Calculated properties

| Compound | Space group | Case | Functional | Remark | Result | measured |
|---|---|---|---|---|---|---|
| fergusonite YNbO4 | C2/c | - | DFT-r2SCAN | - | exothermicity of the reaction with ice 0.00 eV per molecule | - |
| cubic Ac2Ge3O9 | I23, #197 | - | DFT-r2SCAN | - | density ρ 7.34 g cm⁻³; energy relative to the most stable decomposition products 81 meV/atom; cohesive energy (E_coh) 5.69 eV/atom | - |
| LaAgAl2 | R-3m | - | linear response in PBEsol | - | electron-phonon coupling constant λ 0.58 | - |
| orthorhombic ScGeH | Pnma, #62 | - | DFT-r2SCAN | - | density ρ 4.97 g cm⁻³; energy relative to the most stable decomposition products 48 meV/atom; cohesive energy (E_coh) 4.04 eV/atom; density of states at the Fermi level 0.24 per eV per atom | - |
| Na4CuAgSb2 | Amm2 | - | r2SCAN+rVV10 | - | net magnetization 0.00 Bohr magnetons per atom | - |
| orthorhombic ZrPtSn | Pnma, #62 | - | DFT-r2SCAN | - | density ρ 11.33 g cm⁻³; energy relative to the most stable decomposition products 344 meV/atom; cohesive energy (E_coh) 5.66 eV/atom; density of states at the Fermi level 0.10 per eV per atom | - |
| orthorhombic Sn2SeS | Pmc21, #26 | - | a calculation of effective masses (r2SCAN on HSE06's structure, without spin-orbit coupling) | - | abs(Ev↑ − Ev↓) 0.00 eV; r2SCAN mean effective mass m* of the heavier carrier type 0.48 m_e | - |
| monoclinic CaB2O3F2 | C2, #5 | - | DFT-HSE06 | - | calculated Eg^dir 8.24 eV | - |
| Ba7Hf6TiO21 | R-3 | - | DFT-r2SCAN | - | density ρ 8.01 g cm⁻³; energy relative to the most stable decomposition products 4 meV/atom; cohesive energy (E_coh) 6.95 eV/atom | - |
| cubic TiNb2Re | F-43m, #216 | - | DFT-r2SCAN | - | transport spin polarization (negative if minority spins dominate) 0.0 %; smallest unscreened plasma frequency for any polarisation direction 7.15 eV; max. eigenvalue of the ωp tensor 7.15 eV; ρ × λ 5.6 10⁻¹⁶ Ω m²; ρλ along the best axis 5.6 10⁻¹⁶ Ω m²; ρλ along the worst axis 5.6 10⁻¹⁶ Ω m² | - |
| Nb2O5 | P1 | - | a learned potential, on a structure that the potential relaxed and DFT didn't | - | V_MLIP (MLIP-relaxed geometry, not DFT-relaxed) 12.27 A^3/atom; energy of formation ΔEf from a machine-learned interatomic potential at the geometry optimized with that potential rather than DFT -2.835 eV/atom; ML-potential decomposition energy (negative if stable, structure relaxed by the potential and not by DFT) 22 meV/atom | Nb2O5 (C2/c): volume = 11.91 Å³/atom (diffraction); Nb2O5 (phase not stated): formation enthalpy = -454 kcal/mol (298 K) |
| tetragonal Cu3Tl2In2Ga8 | I4/mmm, #139 | - | linear response in r2SCAN | - | electron-phonon mass enhancement parameter λ at the r2SCAN level 0.88 | - |
| orthorhombic Cd2ZnS3 | Cmc21, #36 | - | DFT-HSE06 | - | E_f -0.84 eV/atom | - |
| hexagonal Pa5SiSb3 | P63/mcm, #193 | - | r2SCAN+rVV10 | the magnetic order is undecided | maximum local magnetic moment 0.45 μ_B; μ0M 0.07 T; spin polarization ratio at the Fermi energy (absolute value) 13 %; ferromagnetic stabilization energy relative to the lowest competing magnetic order 2.3 meV per magnetic atom | - |
| monoclinic K4Ti3S14 | C2/c, #15 | - | r2SCANh | - | calculated band gap 2.13 eV | - |
| beta-Ag2Te | P21/c | - | DFT-r2SCAN | - | density ρ 8.24 g cm⁻³; energy relative to the most stable decomposition products 9 meV/atom; cohesive energy (E_coh) 2.76 eV/atom; density of states at the Fermi level 0.01 per eV per atom | density = 8.4 g/cm³ (hessite, calculated from X-ray cell), cohesive energy = 2.82 eV per atom (heats of formation) |
| cubic PbI2 | Fd-3m, #227 | - | r2SCAN+rVV10 | - | low-frequency dielectric constant 14.5 | PbI2 (P-3m1): static permittivity = 20.8 (at 0.5 to 1 MHz) |
| monoclinic Tl3HgF3 | Cm, #8 | - | optB86b-vdW | - | volume per atom 22.5 A^3/atom | - |
| tetragonal Ho2MoSi2 | P4/mbm, #127 | - | a learned potential, quasi-harmonic to first order, on a structure that the potential relaxed and DFT didn't | - | average linear thermal expansion coefficient at 300 K (machine-learning potential) 7.9 10⁻⁶/K; mean αL (ML potential, 300–1000 K) 8.4 10⁻⁶/K; MLIP-predicted mode-averaged Gruneisen parameter at T = 300 K 1.45; MLIP-predicted isochoric thermal pressure coefficient at 300 K 2.83 MPa/K; linear thermal expansion coefficient along the a axis at 300 K from a machine-learning potential 7.0 10⁻⁶/K; linear thermal expansion coefficient along the b axis at 300 K from a machine-learned potential 7.0 10⁻⁶/K | - |
| tetragonal ScMoGeH | I4/mmm, #139 | - | DFT-PBEsol | - | density ρ 6.75 g cm⁻³; density of states at the Fermi level 0.47 per eV per atom | - |
| monoclinic NbSeS2 | P21/m, #11 | - | r2SCAN+rVV10 | - | density ρ 5.11 g cm⁻³; cohesive energy (E_coh) 4.80 eV/atom; density of states at the Fermi level 0.297 per eV per atom | - |
| tetragonal Ba2ZrSe4 | P42/ncm, #138 | - | r2SCAN+rVV10 | - | net magnetization 0.00 Bohr magnetons per atom | - |
| trigonal Hg2HfCl6 | P312, #149 | - | the Bethe-Salpeter equation (on r2SCAN's bands) | - | Bethe-Salpeter binding energy Eb of the first singlet exciton 0.595 eV; splitting between the lowest singlet and the lowest bright exciton 0.000 meV; total oscillator strength density of the lowest-lying bright exciton 3.94 per nm³; oscillator strength of the first bright exciton along its strongest polarization direction 11.8 per nm³; exciton singlet–triplet splitting 546.7 meV | - |
| tetragonal LuCu2Si2 | I4/mmm, #139 | - | DFT-r2SCAN | - | r2SCAN electron-phonon resistivity at 300 K in the lowest-resistivity direction 9.48 μΩ·cm | - |
| MgRh2Si2 | I4/mmm | - | DFT-r2SCAN | - | maximum phonon frequency ω_max at the Gamma point (no NAC) 509 cm^-1; lowest optical phonon frequency 137 cm^-1; RMS phonon frequency 264 cm^-1 | - |
| tetragonal MgBeSiO4 | I-4, #82 | - | DFT-r2SCAN | - | E_f -2.99 eV/atom | - |
| orthorhombic ScRu2Si2 | Pbcm, #57 | - | DFT-r2SCAN | - | maximum phonon frequency ω_max at the Gamma point (no NAC) 483 cm^-1; lowest optical phonon frequency 98 cm^-1; frequency ω for in-phase motion of scandium and its periodic copies 228 cm^-1 | - |
| CsAuBrCl2 | I4/mmm | - | r2SCAN+rVV10 with independent particles and HSE06's gap, where absorption reaches 1 per μm | by direct transitions alone, 0.05 eV above the indirect gap | photon energy at which the absorption coefficient reaches 1 μm⁻¹ 1.14 eV | - |
| LiBr3·2H2O | P1 | gap: HSE06 | the Bethe-Salpeter equation (on r2SCAN's bands, from HSE06's gap) | - | first bright exciton energy (based on the HSE06 gap) 2.60 eV | - |
| ZnBN | P-6m2 | - | r2SCAN+rVV10, for the best-conducting or the mean polarisation | - | ħω at interband Im ε = 1 (best-conducting or mean polarization) 2.27 eV; lowest plasmon energy for the most conductive or the average polarisation 1.83 eV | - |
| hexagonal LaNi3B2 | P6/mmm, #191 | - | DFT-r2SCAN | - | calculated band gap 0.00 eV | - |
| Cr3Si-type Mo3Pt | - | - | DFT-r2SCAN | - | flat-surface solar absorptance 30 %; quasi-static Q_LSPR (−ε1/ε2) at 633 nm 0.20; reflectance at 633 nm 69 %; visible light transmission (VLT) at 10 nm film thickness 9 % | - |